Simulation summary

With r2SCAN, we obtain for Rh2Pt3Cu2 (space group R3m) (at 16 GPa) a V/N of 13 Å³/atom.

With HSE06+D3, we obtain for C₂₀Cl₁₄N₄ (space group P1̄) (at 3 gigapascals) an a-axis lattice constant of 7.525 Å, a lattice parameter b of 8.103 Å, a c-axis lattice parameter of 10.25 Å, a volumetric mass density of 2.313 g/cm³ and a mean NN distance of 1.481 Å.

Calculations on AgCdAlTe₃ (space group Cm) with LDA (remark: doubtful: it includes the strain energy of another functional's geometry) yield a formation energy of -0.2 eV per atom.

Calculations on NiAg₈In₅ (space group Amm2) (-1% isotropic strain within the (001) plane) with r2SCAN yield an a-axis lattice constant of 4.557 Å, a lattice parameter b of 3.079 Å, a c-axis lattice parameter of 36.76 Å, a volumetric mass density of 9.631 g/cm³, a mean NN distance of 2.844 Å and a minimum distance from Ni to its nearest neighbors of 2.864 Å.

With PBEsol+DMFT, we obtain for MnFe5PtCo (space group Amm2) (at 7.5 GPa) a largest persistent d-electron local moment in the paramagnet of 2.964 Bohr magnetons and a largest equal-time local magnetic moment of any d shell of 3.279 Bohr magnetons.

With MACE-MPA-0 (machine-learned potential), we obtain for MgAu₄As₂ (space group P4₂/mnm) a softest optical mode frequency at q = 0 (negative if unstable) of -73.55 cm⁻¹.

Calculations on CuMnO₂ (space group P1̄) with PET-OMat-S (machine-learned potential) yield a V/N of 12 Å³/atom. In the lab, CuMnO2 (C2/m) shows a volume of 11.38 Å³/atom (diffraction).

With N12, we obtain for SrCaAg₂AsP (space group P3̄m1) a calculated band gap of 0.0 eV.

Calculations on NbMnAl (space group P6₃/mmc) (alternating spin-up and spin-down (112̄0) planes) with HSE06 yield a V/N of 16 Å³/atom.

With MACE-MPA-0 (machine-learned potential), we obtain for Ca₂ZnWO₆ (space group R3) a K0 of 107 GPa.

Calculations on LaIn₂BiSe₄ (space group P2/m) (-1.2% isotropic strain within the (010) plane) with r2SCAN yield a V/N of 30 Å³/atom.

Calculations on calcium hexafluorotitanate (space group Fm3̄m) with r2SCAN (remark: doubtful) yield an electron effective mass of 5.09 m_0.

Calculations on α-carbon monoxide with HSE06+D3 yield a calculated band gap of 8.0 eV.

With rev-vdW-DF2, we obtain for berndtite (tin disulfide) (space group P3̄m1) (strained +2.4% in shear between [11̄00] and [112̄0]) a direction-averaged hole mass mh (harmonic mean) of 0.810 m_0, a strain energy of 1.841 meV/atom and a shear stress component of 1.069 GPa.

Calculations on C4H4FN3O (space group P21/c) with r2SCAN+D3(BJ) yield a direction-averaged hole mass mh (harmonic mean) of 2.752 m_0.

With r2SCAN, we obtain for PbGe₃C (space group Imm2) a formation energy of 0.4 eV per atom.

Calculations on BaPbO₂ (space group P4/mmm) with MACE-MPA-0 (machine-learned potential) yield a K0 of 77 GPa.

With PBEsol, we obtain for W2CoPt (space group Pmmm) a total magnetic moment per atom of 0.1 μB/atom.

With SCAN, we obtain for MoAl₅ (space group R3̄c) a mean density of states in a window of roughly ±0.4 eV centred on EF of 0.268 states/eV per atom.

Calculations on Ga₂Al₄AsSb₅ (space group P3m1) with r2SCAN yield a direction-averaged hole mass mh (harmonic mean) of 0.150 m_0, a shear modulus (VRH average) of 34.68 GPa, a VRH-averaged elastic modulus E of 86.71 GPa, a single-crystal elastic constant C11 of 109.7 GPa and a single-crystal elastic constant C12 of 34.39 GPa.

Calculations on La₃Pb₄ (space group Immm) with r2SCAN yield a V/N of 34 Å³/atom.

Calculations on Ag₂ZnSnS₃Te (space group Cm) (Cm ordering, 67% unlike pairs) with HSE06 yield a calculated band gap of 0.7 eV.

With MACE-MPA-0 (machine-learned potential), we obtain for GeSnO₄ (space group C2) a V/N of 20 Å³/atom.

With PBEsol, we obtain for CsErCdTe₃ (space group Cmcm) a mean density of states in a window of roughly ±0.4 eV centred on EF of 0.856 states/eV per atom, a degree of spin polarisation around EF of -74.18 % and a maximum site-projected spin moment of 2.620 Bohr magnetons.

Calculations on CaPbSn₂O₆ (space group Pmm2) with PBEsol yield a relative total energy (P4/mmm phase taken as zero) of -25.29 meV/atom.

With PBEsol, we obtain for FeCo₃Cd₄ (space group P4/mmm) a formation energy of 0.4 eV per atom.

With r2SCAN, we obtain for GaAlO₃ (space group Cmcm) (remark: doubtful: it includes the strain energy of another functional's geometry) a formation energy of -2.4 eV per atom.

With r2SCAN, we obtain for Sr₂LiAgIn₄Sn₂ (space group Amm2) a mean density of states in a window of roughly ±0.2 eV centred on EF of 0.175 states/eV per atom.

With r2SCAN, we obtain for BaSr₂Ti₃O₉ (space group P3̄m1) (+2.4% isotropic strain within the (0001) plane) a calculated band gap of 2.0 eV.

Calculations on Nb₄GaC₃ (space group P6₃/mmc) with PET-MAD-S 1.6 (machine-learned potential) yield a formation energy of -0.7 eV per atom.

Calculations on CI3F (space group Pnma) with HSE06+D3(BJ) (remark: doubtful) yield a direction-averaged hole mass mh (harmonic mean) of 1.160 m_0.

With M05-2X, we obtain for Na2AuGaF6 (space group C2/m) a calculated Eg (direct) of 8.383 eV.